La4Ir3Zn [No. 25] was studied in vdW-DF-cx, where its density of states within about 0.2 eV of the Fermi level equals 0.643 states/eV per atom.
Cr4Fe2AlGa [No. 59] ((010) plane strained biaxially by -1%) was studied in DFT-LDA, where its calculated band gap equals 0.0 eV.
Within r2SCAN+rVV10, molybdenum (uniaxial strain ∥ [001]: +1.2%) is found to have a volume of 16 Å³/atom. In experiments on unstrained Mo (Im-3m), the volume is 15.57 Å³/atom (diffraction).
RuPd3Ge2Si2 [No. 99] ((001) plane strained biaxially by +0.75%) was studied in GGA-PBEsol, where its strain normal to the (001) plane equals -0.685 %.
NiPtPd4Au2 [I4/mmm] was studied in GGA-PBEsol, where its density of states within about 0.2 eV of the Fermi level equals 1.422 states/eV per atom, its spin polarisation near the Fermi level equals -33.61 % and its largest spin moment on one atom equals 0.764 μB.
SnPb5SeTe5 [Pm] was studied in r²SCAN (remark: doubtful), where its mean electron mass equals 0.19 m_e.
Sr2CuAuO4 [C2/m] was studied in MS-PBEl, where its calculated smallest direct gap equals 1.485 eV.
Mn3Ni [No. 223] was studied in PET-OMat-S (machine-learned potential), where its longitudinal speed of sound in a polycrystal equals 5.274 km/s, its transverse speed of sound in a polycrystal equals 3.189 km/s and its elastic Debye temperature equals 474.2 K.
Within OFR2, LaTi2B2 [No. 139] is found to have a volume of 17 Å³/atom.
B3AlP3As [Pmm2] was studied in GFN1-xTB (tight binding), where its bulk modulus equals 127 GPa.
RuCo2CuAl4 [I4/mmm] (+1.5% biaxial strain in the (001) plane) was studied in GGA-PBEsol, where its volume equals 12 Å³/atom.
Within GGA-PBEsol, UCo2 [No. 227] is found to have a spin polarisation near the Fermi level of 24.86 %.
Within GGA-PBEsol, CaMg2Ir [No. 63] is found to have a volume of 22 Å³/atom.
Within HSE06+D3(BJ), C9H14Cl6N2O4 [No. 4] (remark: doubtful: it includes the strain energy of another functional's geometry) is found to have an energy of formation of -0.4 eV/atom.
Within HSE06+D3, C6H6N2O2 [No. 33] (at 2 GPa) is found to have a longest distance from N to its first shell of neighbours of 1.347 Å and a change in volume of -9.446 %.
Within MS1, PdO2F2 [No. 2] (at 2 GPa) is found to have a calculated band gap of 1.4 eV.
Within GGA-PBEsol, Pd5PbAs [P4/mmm] (-1.6% biaxial strain in the (001) plane) is found to have a volume of 16 Å³/atom.
La2LuScGa4 [No. 123] was studied in PET-OMAD-S (machine-learned potential), where its elastic constant C44 equals 42.56 GPa, its Poisson's ratio (Hill average) equals 0.385, its longitudinal speed of sound in a polycrystal equals 3.477 km/s, its transverse speed of sound in a polycrystal equals 1.505 km/s and its elastic Debye temperature equals 180.0 K.
Pd7AuIn4 [No. 187] was studied in vdW-DF3-opt1, where its volume equals 17 Å³/atom.
Within optPBE-vdW, Ta4Ge3P [R-3m] is found to have a volume of 18 Å³/atom.
Within HSE, Mg4HgPbSe4Te2 [No. 8] ((010) plane strained biaxially by -3%) is found to have a calculated smallest direct gap of 2.153 eV, an energy relative to the unstrained cell of 6.670 meV/atom and a mean in-plane stress, positive in tension of -1.093 GPa.
Within PET-OMat-S (machine-learned potential), Sc3Co4Si4 [No. 71] is found to have a volume of 14 Å³/atom.
LaAuCuGa2 [No. 129] was studied in OFR2, where its calculated band gap equals 0.0 eV.
Within r2SCAN+SOC, VSi [No. 198] is found to have an energy of formation of -0.5 eV/atom.
Within MACE-MPA-0 (machine-learned potential), Pd2AuCuSn4 [P-3m1] is found to have a volume of 21 Å³/atom.
Within GGA-PBEsol, WGeO4 [No. 52] ((001) plane strained biaxially by +2%) (remark: doubtful) is found to have a hole mass (harmonic mean over directions) of 2.399 m_e.
CsCrO2 [No. 227] was studied in r²SCAN, where its density of states within about 0.2 eV of the Fermi level equals 0.510 states/eV per atom, its spin polarisation near the Fermi level equals 100 % and its largest spin moment on one atom equals 2.482 μB.
Within v2-sregTM, Co3AgCu3 [No. 44] is found to have a density of states within about 0.2 eV of the Fermi level of 0.696 states/eV per atom, a spin polarisation near the Fermi level of -56.58 % and a largest spin moment on one atom of 1.689 μB.
Ge5S4Se6 [P3m1] was studied in r2SCAN+D3(BJ), where its density of states within about 0.4 eV of the Fermi level equals 0.133 states/eV per atom.
trilithium nitride [No. 191] ((0001) plane strained biaxially by -2%) was studied in GGA-PBEsol, where its lowest optical phonon at the zone centre (negative if imaginary) equals -120.5 cm⁻¹, its mean electronic relative permittivity equals 5.958 and its long-wavelength refractive index (mean over directions) equals 2.441. As measured, unstrained Li3N (P6/mmm) has a refractive index of 2.12 (at 589 nm).
Within GGA-PBEsol, AgBiS [No. 1] is found to have a lattice constant a of 4.342 Å, a lattice constant b of 5.629 Å, a lattice constant c of 6.439 Å, a density of 7.750 g/cm³, a mean distance to the nearest neighbour of 2.547 Å and a shortest distance from Ag to its first shell of neighbours of 2.420 Å.
calcium metavanadate [No. 162] was studied in MACE-MPA-0 (machine-learned potential), where its shear modulus (Hill average) equals 42.57 GPa, its Young's modulus (Hill average) equals 112.2 GPa, its elastic constant C11 equals 217.6 GPa, its elastic constant C12 equals 104.2 GPa, its elastic constant C13 equals 54.98 GPa and its elastic constant C33 equals 122.6 GPa.